[DFT-PBEsol] Zn6Se5Te (P31m) (remark: without LO-TO splitting): highest optical phonon frequency at Γ = 228 cm-1
[hybrid DFT (HSE06)] Ir-Rh compound Ir2Rh, film, in (001) orientation,, ~11 Å thick, outermost Rh replaced by Ag: electron work function = 5.10 eV
[r2SCAN+SOC] Mg-Ga compound Mg7Ga4 (P-6m2), neutral point defect V(Ga) (10-fold site), 33-site supercell, μ_Mg at the Mg-rich limit (remark: doubtful: it includes the strain energy of another functional's geometry): E_f = 0.60 eV
[PET-OMat-S (machine-learned potential)] ordered Ba0.2Ca0.8Te (C2/m), neutral point defect V(Te) (next to 6 Ca), 30-atom simulation cell, with respect to the elemental phases: E_f = 3.95 eV
[DFT-PBEsol] BaPbHgO2Br2 (Cm): cell volume per atom = 24.2 Å³ per atom
[hybrid DFT (HSE06)] (001) SrAg2GeS4 surface (I222), 3.8 Å slab: calculated E_g = 2.90 eV [expt.: bulk SrAg2GeS4 (tetragonal Ag2BaGeS4 type, I-42m): band gap 1.73 eV (powder, diffuse reflectance)]
[hybrid DFT (HSE06)] (010) lanthanum indate surface (P2_1/m), 4.1 Å slab: E_vac − E_CBM = 2.18 eV
[hybrid DFT (HSE06)] rubidium silver telluride (RbAg3Te2) (C2/m): calculated E_g = 0.92 eV
[DFT (r2SCAN)] manganese tin selenide (MnSnSe4) (C2/m): magnetization M = 0.49 μB/atom
[r2SCAN+SOC] LaSnSe (I4/mmm), (100) surface, 6.3 Å film: near-Fermi-level density of states (DOS, window half-width ≈ 0.2 eV) = 0.527 states/eV per atom
[hybrid DFT (HSE06)] Ca2PtNi3 (R-3m): near-Fermi-level density of states (DOS, window half-width ≈ 0.4 eV) = 0.424 states/eV per atom
[DFT (r2SCAN)] lanthanum tin antimonide (La10Sn3Sb3) (P-62m), neutral point defect V(Sn), 32-atom simulation cell, with respect to the elemental phases: E_f = 3.31 eV
[DFT (r2SCAN)] Nb-Ir-Rh compound Nb5IrRh4 (P4/mmm), (101) slab, 11.2 Å slab: electron work function = 4.07 eV
[DFT (r2SCAN)] potassium copper hydride (KCuH2) (I-42d), point defect Zn(Cu), 1/8 substitution (remark: doubtful): substitution energy = 1.73 eV
[r2SCANh] rutile SnO2 (P42/mnm), Ge substituting for O, 6.25% Ge: calculated largest gap near E_F = 0.988 eV, calculated E_gap (HOMO-LUMO) = 0.824 eV [expt.: undoped SnO2 (tetragonal, P42/mnm): band gap 3.6 eV]
[hybrid DFT (HSE06)] InGaS2Se (Cm), point defect Br(S) (next to 1 Ga and 2 In), 1/12 substitution: substitution energy = 1.60 eV
[PET-OMat-S (machine-learned potential)] Mg3BeC4N8 (I222): formation energy from the elements = -0.61 eV atom⁻¹
[HSEsol] Sr-Sn compound Sr2Sn (Pnma), (001) slab, 10.0 Å slab: calculated E_g = 0.48 eV
[DFT (r2SCAN)] GaAl2BP4 (Amm2), point defect Pb(Al), 1/8 substitution: a-axis lattice constant = 3.714 Å, cell length b = 7.425 Å, c lattice constant = 10.78 Å, average distance from the dopant site to its 4 nearest neighbors = 2.615 Å, volume change per atom = 2.181 %
[hybrid DFT (HSE06)] cesium ruthenium oxide (Cs4RuO4) (I4/m), (001) slab, 8.8 Å slab (remark: not the ground state): magnetization M = 0.22 μB/atom
[r2SCAN+rVV10] LiYCu2P2 (P-3m1), (10-10) surface, 13.6 Å film: surface energy per unit area = 1.82 J/m^2
[DFT (LDA)] iron silicide (Fe5Si3) (P6_3/mcm), point defect Ir(Fe) (8-fold site), 1/20 substitution: near-Fermi-level density of states (DOS, window half-width ≈ 0.4 eV) = 0.951 states/eV per atom, spin polarization P close to the Fermi level = -36.27 %, M_tot per cell = 28.2 μB, largest atomic spin magnetic moment = 1.751 μB
[DFT-PBEsol] lanthanum yttrium silicide (LaYSi2) (Amm2): longitudinal sound velocity v_l (polycrystalline) = 5.462 km/s, S-wave velocity of the polycrystalline material = 3.256 km/s, elastic-constant Debye temperature T_D = 377.1 K
[DFT (r2SCAN)] Ni-Hg compound Ni5Hg (Cmmm) (remark: doubtful): G_Hill = 70.82 GPa, VRH-averaged elastic modulus E = 188.2 GPa, Poisson's ratio (Hill) = 0.329, longitudinal sound velocity v_l (polycrystalline) = 4.942 km/s, S-wave velocity of the polycrystalline material = 2.498 km/s, elastic-constant Debye temperature T_D = 363.7 K
[hybrid DFT (HSE06)] Ga5Al2As6Sb (R3m), neutral point defect Sb(i), periodic cell with 42 atoms: calculated E_gap (HOMO-LUMO) = 0.000 eV
[hybrid DFT (HSE06)] Ca-Y-Pd-Al compound CaYPd4Al2 (P-6m2), (11-20) slab, 10.8 Å slab: electron work function = 3.75 eV
[r2SCAN+rVV10] ordered Ta0.5Nb0.5Mo3 (P4/mmm), point defect Hf(Nb), 1/4 substitution: near-Fermi-level density of states (DOS, window half-width ≈ 0.4 eV) = 0.519 states/eV per atom
[rVV10+SOC] NpSe3 (P21/m), sheet, 2 layers: magnetization M = 0.69 μB/atom
[AM05] magnesium cadmium zinc telluride (Mg2CdZn2Te5) (I-4m2), (100) slab, 6.7 Å slab (remark: doubtful: it includes the strain energy of another functional's geometry): surface energy per unit area = 0.34 J/m^2
[DFT-PBEsol] francium yttrium oxide (FrYO2) (P6_3/mmc), point defect N(O), 1/16 substitution: substitution energy = 5.51 eV
[DFT (r2SCAN)] barium lanthanum selenide (BaLa2Se3) (P-3m1), (10-10) slab, 7.5 Å slab: electron work function = 3.27 eV
[DFT (r2SCAN)] scandium boride (ScB4) (P4/mbm), (100) slab, 13.8 Å slab: electron work function = 4.24 eV